Computed values

Within DFT-PBE, tetragonal strontium acetylide (remark: without LO-TO splitting) is found to have a highest Γ-point phonon frequency of 1857 cm-1. Experimentally, it has a highest zone-centre phonon of 1847 cm⁻¹ (powder, Raman).
Within PET-OMAD-S (machine-learned potential), hexagonal close-packed elemental ruthenium (remark: without LO-TO splitting) is found to have a highest Γ-point phonon frequency of 255 cm-1.
B<sub>2</sub>N<sub>3</sub>Sb (R-3c) was studied in rev-vdW-DF2 (remark: without LO-TO splitting), where its highest Γ-point phonon frequency equals 1144 cm-1.
Within DFT-PBE, magnesium silicon nitride (MgSiN<sub>2</sub>) (R3m) (biaxially strained by +3% in the (0001) plane) (remark: without LO-TO splitting) is found to have a highest Γ-point phonon frequency of 1002 cm-1. As measured, unstrained MgSiN2 (wurtzite-derived orthorhombic, Pna21) has a highest zone-centre phonon of 1026 cm⁻¹ (powder, Raman).
Within DFT-PBE, a nanosheet of ZnHgBr<sub>4</sub> (zinc mercury bromide) (remark: without LO-TO splitting) is found to have a highest Γ-point phonon frequency of 148 cm-1.
Ba<sub>2</sub>TaSnO<sub>6</sub> (barium tantalum tin oxide) (P4/mmm) was studied in MACE-MPA-0 (machine-learned potential) (remark: without LO-TO splitting), where its highest Γ-point phonon frequency equals 621 cm-1.
AgThCuS<sub>3</sub> (silver thorium copper sulfide) (Cmcm) was studied in SevenNet-0 (machine-learned potential) (remark: without LO-TO splitting), where its highest Γ-point phonon frequency equals 299 cm-1.
L10 titanium monoaluminide (+2% uniaxial strain parallel to [100]) was studied in DFT-PBE (remark: without LO-TO splitting), where its highest Γ-point phonon frequency equals 297 cm-1.